Calculated properties

DFT (PBEsol) run on rhombohedral InAl3S6 in R3, using the Sc3InS6 cell parameters finished: calculated band gap = 1.06 eV
hybrid DFT (HSE06) run on orthorhombic Tl2H2I3Br in Fmm2 finished: calculated band gap = 2.62 eV
r²SCAN50 run on rhombohedral SnGaAlI6 in R3, uniaxial strain ∥ [1-100]: -0.5% finished: calculated band gap = 4.95 eV
hybrid DFT (HSE06) run on orthorhombic GaPd2Al in Cmcm finished: calculated band gap = 0.00 eV
hybrid DFT (HSE06) run on tetragonal AlLiSe2 in I-42d finished: calculated band gap = 3.97 eV [lab value: AlLiSe2 (Pna21): band gap = 3.6 eV (powder, optical band gap)]
DFT (r2SCAN) run on trigonal Zn5HgMg2Se8 in P3m1, uniaxial strain ∥ [11-20]: -1.5% finished: calculated band gap = 0.99 eV
DSH run on tetragonal Al2InPAs2 in I-4m2, under 2 GPa pressure finished: calculated band gap = 2.09 eV
hybrid DFT (HSE06) run on SrZn2F6 in P-31m, -1% uniaxial strain along [1-100] finished: calculated band gap = 7.14 eV
HSE06+D3(BJ) run on rhombohedral Pd3TeS4Se in R3 finished: calculated band gap = 0.00 eV
r²SCAN+SOC run on monoclinic Ag2CuAu3 in C2/m, uniaxial strain ∥ [010]: +3% finished: calculated band gap = 0.00 eV
DFT (r2SCAN) run on trigonal Mn2ZrO6 in P-31m, using the TiMn2O6 cell parameters finished: calculated band gap = 2.08 eV
DSH run on hexagonal Nb2Ba4O9 in P6_3/m finished: calculated band gap = 6.70 eV
HISS+SOC run on monoclinic Pt4Si3Ge in Pm, uniaxial strain ∥ [001]: -1% finished: calculated band gap = 0.00 eV
hybrid DFT (HSE06) run on hexagonal AlNaAsH in P6_3mc, uniaxial strain ∥ [11-20]: +1% finished: calculated band gap = 2.72 eV
hybrid DFT (HSE06) run on rhombohedral In5N2P2As in R3m, (0001) biaxial strain, ε = +2.4% finished: calculated band gap = 0.00 eV
hybrid DFT (HSE06) run on orthorhombic AlYBa2O5 in Imma finished: calculated band gap = 4.55 eV
DFT (LDA) run on trigonal PbMg4SiO8 in P3m1 finished: calculated band gap = 1.93 eV
optB86b-vdW run on cubic PtNbTi2 in Fm-3m finished: calculated band gap = 0.00 eV
DFT (PBEsol) run on orthorhombic WBi2O6 in Aea2, uniaxial strain ∥ [010]: -1.5% (remark: doubtful: two programs disagree under PBEsol) finished: calculated band gap = 1.94 eV
hybrid DFT (HSE06) run on cubic W2NbTa in Fm-3m finished: calculated band gap = 0.00 eV
DFT (PBEsol) run on trigonal Al3GaN2As2 in P3m1 finished: calculated band gap = 0.00 eV
DFT (PBEsol) run on δ-SnAu in P6_3/mmc, uniaxial strain ∥ [1-100]: +1% finished: calculated band gap = 0.00 eV [lab value: unstrained SnAu (B8_1, P63/mmc): band gap = 0 eV (a metal, no gap)]
hybrid DFT (HSE06) run on rhombohedral TaLi7O6 in R3, uniaxial strain ∥ [0001]: +1.2% finished: calculated band gap = 6.09 eV
hybrid DFT (HSE06) run on monoclinic Pd2ScMg2 in C2/m, +1.6% strain along the [001] axis, no transverse cell relaxation finished: calculated band gap = 0.00 eV
hybrid DFT (HSE06) run on monoclinic ScYGe2O7 in C2, (001) biaxial strain, ε = -0.8% finished: calculated band gap = 6.07 eV
hybrid DFT (HSE06) run on BaCoAsO6 in P312 finished: calculated band gap = 2.12 eV
r²SCANh run on trigonal SnK2H6 in P-3m1 finished: calculated band gap = 2.00 eV
HSE12s run on chalcopyrite CuGaS2 in I-42d finished: calculated band gap = 2.47 eV [lab value: band gap = 2.4 eV (chalcopyrite)]
DFT (PBEsol) run on cubic PtRhAs in F-43m finished: calculated band gap = 0.00 eV
hybrid DFT (HSE06) run on monoclinic SnInCu10 in C2/m, (010) biaxial strain, ε = -2.4% finished: calculated band gap = 0.00 eV
r²SCANh run on trigonal GaIn5As6 in P31m, using the In5GaP6 cell parameters finished: calculated band gap = 1.22 eV
hybrid DFT (HSE06) run on rhombohedral Ca4N2HI in R-3m finished: calculated band gap = 3.05 eV